Simulation summary

ordered Cd₀.₂₅Mg₀.₇₅Se [R3̄m] was studied in HSE06, where its computed direct band gap equals 2.313 eV.
Within HSE06, YSc₂InN₄ [I4̄m2] is found to have a computed direct band gap of 1.853 eV.
Within HISS, GaAl₃N₃P [Amm2] is found to have a computed direct band gap of 0.807 eV, a directionally averaged hole effective mass (harmonic mean) of 0.325 mₑ, a polycrystalline shear modulus in the Voigt-Reuss-Hill approximation of 98.41 GPa, an E_VRH of 247.1 GPa, a νH of 0.256 and an empirically predicted hardness HV of 14.86 GPa.
NaIn₃P₂Te₂ [P4̄m2] was studied in HSE06, where its computed direct band gap equals 1.237 eV.
Within SCAN+rVV10, Al4SiGe3O14 [R-3m] is found to have a computed direct band gap of 3.445 eV.
ZnSiN₂ [I4̄2d] ((001)-plane biaxial strain: +2.4%, cell clamped out of plane) was studied in HSE06, where its computed direct band gap equals 4.556 eV.
Within mBJ, AlBN₂ [P4̄m2] (under uniaxial strain of -4.5% in the [100] direction) is found to have a computed direct band gap of 4.372 eV.
wurtzite CdO (under uniaxial strain of +1% in the [11̄00] direction) was studied in HSE06, where its computed direct band gap equals 0.874 eV. In experiments on unstrained CdO (rocksalt, Fm-3m), the smallest direct gap is 2.3 eV (optical band gap).
Within mTASK, Cs₂AlF₅ [P4/mmm] is found to have a computed direct band gap of 9.584 eV.
Na₂ThAs₂ [P3̄m1] (under biaxial strain of -1.2% in the (112̄0) plane) was studied in PBEsol, where its computed direct band gap equals 1.454 eV.
Within PBE0, RhBr₃ [C2/m] is found to have a computed direct band gap of 3.374 eV.
Within HSE06, InGaZnO₄ [R3m] (at p = 4 GPa) is found to have a computed direct band gap of 3.066 eV. When InGaZnO4 (R-3m) at ambient pressure is measured, the band gap is 3.5 eV (single crystal).
Cd₄SSeTe₂ [Cm] was studied in HSE06, where its computed direct band gap equals 0.955 eV.
ordered Mg₀.₅Zn₀.₅O [P6̄m2] (uniaxial ε_[11̄00] = +2.4%, ε⊥ = 0) was studied in r2SCAN, where its computed direct band gap equals 2.451 eV. In the lab, Mg0.5Zn0.5O (alloy, P63mc) shows a band gap of 4.5 eV (film).
Within HSE06+D3(BJ), F [I4/m] (at p = 1 GPa) is found to have a computed direct band gap of 6.787 eV.
Within PBEsol, Li₄AuBr₅ [R3m] is found to have a computed direct band gap of 1.085 eV.